* Li2MgF4 (R3m): r2SCAN meta-GGA electronic permittivity by r2SCAN 1.93
* KSiBO4 (Cm): r2SCAN meta-GGA electronic permittivity by r2SCAN 2.52
* rhombohedral LaAlO3 (R-3c): r2SCAN meta-GGA electronic permittivity by r2SCAN 4.40 [experiment: electronic permittivity 4.51 (perovskite, single crystal, FTIR reflectivity with factorized TO-LO fit)]
* delafossite CuCoO2 (R-3m): r2SCAN meta-GGA electronic permittivity by r2SCAN 10.44
* Hg$_2$Cd$_3$S$_4$Cl$_2$ (#8): r2SCAN meta-GGA electronic permittivity by r2SCAN 5.45
* MgBe2N2 (P-3m1): r2SCAN meta-GGA electronic permittivity by r2SCAN 4.37
* BaPbAu$_4$S$_4$ (#5): r2SCAN meta-GGA electronic permittivity by r2SCAN 7.33
* KNa$_2$P (#225): r2SCAN meta-GGA electronic permittivity by r2SCAN 5.75
* CsNaRe$_2$O$_8$ (#164): r2SCAN meta-GGA electronic permittivity by r2SCAN 2.29
* BePO3F (R3): r2SCAN meta-GGA electronic permittivity by r2SCAN 1.76
* LaI$_3$ (#63): r2SCAN meta-GGA electronic permittivity by r2SCAN 5.05
* NaLuMgSe3 (R3m): r2SCAN meta-GGA electronic permittivity by r2SCAN 5.06
* LuCl$_3$ (#12): r2SCAN meta-GGA electronic permittivity by r2SCAN 2.75